{"compound": "hexagonal Sm3CuGeS7", "space_group": "P63", "method": "DFT (r2SCAN)", "splitting of the top two valence bands [eV]": 0.00}
{"compound": "monoclinic RbBaAsS4", "space_group": "P21/m", "method": "r2SCAN+rVV10", "DOS effective mass md* of the conduction band [m₀]": 1.1, "conduction band effective density of states Nc at 300 K [cm^-3]": 2.7e+19, "energy of the next conduction band above the lowest one [eV]": 0.34, "valence-band hole effective mass [m₀]": 1.1, "effective hole mass for density of states calculations [m₀]": 2.7, "valence band effective density of states Nv at 300 K [cm^-3]": 1.1e+20}
{"compound": "tetragonal SrCu9Ge4", "space_group": "I4/mcm", "method": "DFT (r2SCAN)", "formation energy from the elements [eV atom⁻¹]": -0.17}
{"compound": "BaAgSn", "space_group": "P63/mmc", "method": "DFT (r2SCAN)", "Vzz(Sn) [×10²¹ V/m²]": -9.73, "tin electric field gradient (EFG) asymmetry parameter": 0.00}
{"compound": "monoclinic Li5Ni7O12", "space_group": "C2", "method": "r2SCAN+U", "ΘCW [K]": -127}
{"compound": "tetragonal Mg4Ag5In", "space_group": "P4/mmm", "method": "DFT (r2SCAN)", "Mg–Ag nearest-neighbor distance [Å]": 2.85, "Ag–In nearest-neighbor distance [Å]": 2.97}
{"compound": "rhombohedral SrLaTe2", "space_group": "R-3m", "method": "r2SCAN+rVV10", "magnitude of CQ(La) [MHz]": 1.81, "highest La NQR frequency [MHz]": 0.389, "Vzz(Te) [×10²¹ V/m²]": 0.33, "tellurium electric field gradient (EFG) asymmetry parameter": 0.00}
{"compound": "triclinic Tm2Si2O7", "space_group": "P-1", "method": "DFT (r2SCAN)", "stiffness matrix element C45 [GPa]": 13.4, "stiffness matrix element C46 [GPa]": 9.2, "stiffness matrix element C56 [GPa]": -6.5}
{"compound": "monoclinic FeCoP2", "space_group": "P21/m", "system": "57Fe nuclear gamma resonance (NGR) spectrum", "method": "DFT (r2SCAN)", "iron isomer shift referenced to α-Fe foil [mm/s]": 0.20, "electric quadrupole splitting at the iron nucleus [mm/s]": -0.42, "Vzz(Fe) [×10²¹ V/m²]": -2.33, "iron electric field gradient (EFG) asymmetry parameter": 0.78}
{"compound": "trigonal LiTlMoBr6", "space_group": "P-3", "method": "r2SCAN+U+rVV10 shifted to the HSE06 gap", "no(589 nm)": 2.41, "n (E ∥ c, λ = 589 nm)": 2.06}
{"compound": "orthorhombic NbC2H6SeCl5", "space_group": "Cmc21", "method": "r2SCAN+rVV10", "mean atoms-in-molecules (AIM) basin volume for Nb [Å^3]": 11.2, "mean atoms-in-molecules (AIM) basin volume for C [Å^3]": 11.4, "mean atoms-in-molecules (AIM) basin volume for H [Å^3]": 6.3, "mean atoms-in-molecules (AIM) basin volume for Se [Å^3]": 27.5, "mean atoms-in-molecules (AIM) basin volume for Cl [Å^3]": 30.7}
{"compound": "hexagonal Mo2Co3Ir3", "space_group": "P-6m2", "method": "DFT (r2SCAN)", "CIE 1976 lightness": 85, "CIELAB red-green coordinate a*": -1, "b*": -1, "chroma C*": 1}
{"compound": "monoclinic Sn3O4", "space_group": "P21/c", "experiment": "Sn3O4 (P21/c): band gap = 2.61 eV (nanostructure, diffuse reflectance)", "method": "hybrid DFT (HSE06)", "theoretical minimum direct band gap [eV]": 2.76, "theoretical band gap in the presence of spin-orbit coupling [eV]": 2.48, "theoretical direct band gap with SOC [eV]": 2.75}
{"compound": "tetragonal Li2CeYF8", "space_group": "I-4", "method": "r2SCAN+U shifted to the HSE06 gap", "direct absorption onset at α = 1 μm⁻¹ [eV]": 6.94, "theoretical energy difference ΔE (absorption onset minus band gap) [eV]": 2.07, "direct absorption onset at α = 10 μm⁻¹ [eV]": 6.99, "direct contribution to the absorption coefficient at 589 nm [per μm]": 0.00, "maximum theoretical PV efficiency for a 0.5-micrometer-thick absorber (direct absorption only) [%]": 0.0}
{"compound": "tetragonal Y4AsS3", "space_group": "I4/mmm", "method": "DFT (r2SCAN)", "volume [Å^3/atom]": 22.0}
{"compound": "V5Ru2", "space_group": "C2/m", "method": "DFT (r2SCAN)", "mean Bader charge on vanadium atoms [e]": 0.57, "mean Bader charge on ruthenium atoms [e]": -1.42}